Calculated properties

Q: What does HSE06 give for wurtzite InP (P63mc) (uniaxial [11-20] strain of -0.8%)?
A: The calculated Eg (direct) is 1.416 eV, the strain energy Es is 0.495 meV per atom and the stress along the uniaxial loading direction (positive for tension) is -0.774 GPa.
Measurements on InP (P63mc) find a band gap of 1.42 eV (nanostructure, 300 K, photoluminescence).

Task: estimate the HSE06 result for BeGa2SiN4 (I-42m).
Answer: calculated Eg (direct) 4.861 eV

Q: What does PBEsol give for InBN2 (P-4m2) (under an applied pressure of 3 GPa)?
A: The calculated Eg (direct) is 0.843 eV.

Task: estimate the HISS+SOC result for Ga5Al2SbAs6 (R3m) (uniaxial [11-20] strain of +3%).
Answer: calculated Eg (direct) 0.622 eV, strain energy Es 8.196 meV per atom and stress along the uniaxial loading direction (positive for tension) 3.681 GPa

Task: estimate the MVS result for Tl2HgSiSe4 (I-42m) (strained +3.6% in shear between [110] and [001]).
Answer: calculated Eg (direct) 1.274 eV

Task: estimate the GW (G0W0@PBE) result for GaTaO4 (Cmmm) (uniaxial [100] strain of +1%).
Answer: calculated Eg (direct) 3.415 eV

Task: estimate the DD-RSH-CAM+SOC result for ordered Cs1.5Rb0.5Te (P-4m2) (+1.5% isotropic strain within the (001) plane).
Answer: calculated Eg (direct) 3.477 eV

Task: estimate the HSE06 result for ordered CdGe0.5Si0.5As2 (I-4) (under an applied pressure of 3 GPa).
Answer: calculated Eg (direct) 1.204 eV

Q: What does rVV10 give for CaRe2O8 (P-3m1) (cell parameters taken from CaMn2O8)?
A: The calculated Eg (direct) is 3.847 eV.

Task: estimate the HSE06 result for ZrMo2O8 (Pmn21) (-1.6% biaxial strain in the (001) plane).
Answer: calculated Eg (direct) 4.778 eV

Task: estimate the optB88-vdW result for Rb3Bi3Te2SSe3 (Cm).
Answer: calculated Eg (direct) 1.163 eV

Task: estimate the r²SCAN result for scheelite ScVO4 (+0.75% isotropic strain within the (001) plane).
Answer: calculated Eg (direct) 2.760 eV
In the lab, unstrained ScVO4 (I41/amd) shows an optical gap of 3.49 eV (77 K, lowest band of the luminescence excitation spectrum).

Q: What does HSE06 give for ThTeF2 (Pmmn) (-1.6% uniaxial strain along [001])?
A: The calculated Eg (direct) is 2.148 eV, the strain energy Es is 1.314 meV per atom and the stress along the uniaxial loading direction (positive for tension) is -1.359 GPa.

Task: estimate the B1WC result for Zn2GeO4 (I-42m).
Answer: calculated Eg (direct) 3.739 eV
In experiments on Zn2GeO4 (R-3), the band gap is 4.68 eV.

Task: estimate the AM05+U result for CdZn2S3 (I-4m2) (+2.25% isotropic strain within the (001) plane).
Answer: calculated Eg (direct) 1.798 eV

Q: What does r²SCAN0+SOC give for RbCdSbBr3Cl3 (P1) (under uniaxial strain of +1.6% in the [100] direction, other dimensions fixed)?
A: The calculated Eg (direct) is 4.554 eV.